{"compound": "orthorhombic MnAuNbS4", "space_group": "Imma, #74", "method": "r²SCAN+rVV10", "volume [A^3/atom]": 20}
{"compound": "Li3ScNi2", "space_group": "P3m1", "method": "r²SCAN", "volume [A^3/atom]": 17}
{"compound": "wurtzite CdTe", "method": "r²SCAN+rVV10", "volume [A^3/atom]": 35, "measured": "CdTe (F-43m): volume 34.01 Å³/atom (diffraction)"}
{"compound": "SrCaMoTe4", "space_group": "Pnma", "method": "r²SCAN", "volume [A^3/atom]": 39}
{"compound": "orthorhombic Ta2ON2", "space_group": "Ibca, #73", "method": "r²SCAN", "volume [A^3/atom]": 12}
{"compound": "tetragonal W5Ge3", "space_group": "I4/mcm, #140", "system": "non-spin-polarized", "method": "r²SCAN", "volume [A^3/atom]": 15}
{"compound": "rhombohedral TlOsO3", "space_group": "R-3, #148", "method": "r²SCAN+rVV10", "volume [A^3/atom]": 16}
{"compound": "monoclinic Ho4Ga2AlSi2", "space_group": "Cm, #8", "method": "r²SCAN", "volume [A^3/atom]": 21}
{"compound": "Ca2SnPF3", "space_group": "P-3m1", "method": "r²SCAN", "volume [A^3/atom]": 18}
{"compound": "monoclinic HoCCl6", "space_group": "P2_1/m, #11", "method": "r²SCAN+rVV10", "volume [A^3/atom]": 25}
{"compound": "tetragonal LiTmTa5", "space_group": "P4mm, #99", "method": "r²SCAN", "volume [A^3/atom]": 20}
{"compound": "trigonal Ni3Ga2Sb4", "space_group": "P-3m1, #164", "method": "r²SCAN+rVV10", "volume [A^3/atom]": 20}
{"compound": "monoclinic Pd2InSi", "space_group": "P2_1/m, #11", "method": "r²SCAN", "volume [A^3/atom]": 17}
{"compound": "monoclinic AuScTe3", "space_group": "C2/m, #12", "system": "non-spin-polarized", "method": "r²SCAN+rVV10", "volume [A^3/atom]": 31}
{"compound": "BaMg2Sc2N4", "space_group": "P4/m", "method": "r²SCAN", "volume [A^3/atom]": 15}
{"compound": "monoclinic MnGa2Si3", "space_group": "C2/m, #12", "method": "r²SCAN", "volume [A^3/atom]": 17}
{"compound": "triclinic PtSi2O6", "space_group": "P-1, #2", "method": "r²SCAN+rVV10", "volume [A^3/atom]": 13}
{"compound": "orthorhombic Ba2Sr3(BO3)3Cl", "space_group": "C222_1, #20", "method": "r²SCAN", "volume [A^3/atom]": 16}
{"compound": "tetragonal BeBP3", "space_group": "I4_1md, #109", "method": "r²SCAN", "volume [A^3/atom]": 14}
{"compound": "rhombohedral Ag2IrWO6", "space_group": "R-3, #148", "method": "r²SCAN", "volume [A^3/atom]": 11}
{"compound": "Li2NbO3", "space_group": "R-3c", "method": "r²SCAN", "volume [A^3/atom]": 9}
{"compound": "triclinic LaNbSe4", "space_group": "P-1, #2", "method": "r²SCAN+rVV10", "volume [A^3/atom]": 24}
{"compound": "trigonal Tl5Si2", "space_group": "P-3m1, #164", "method": "r²SCAN", "volume [A^3/atom]": 28}
{"compound": "LiAuTe", "space_group": "F-43m", "method": "r²SCAN+rVV10", "volume [A^3/atom]": 22}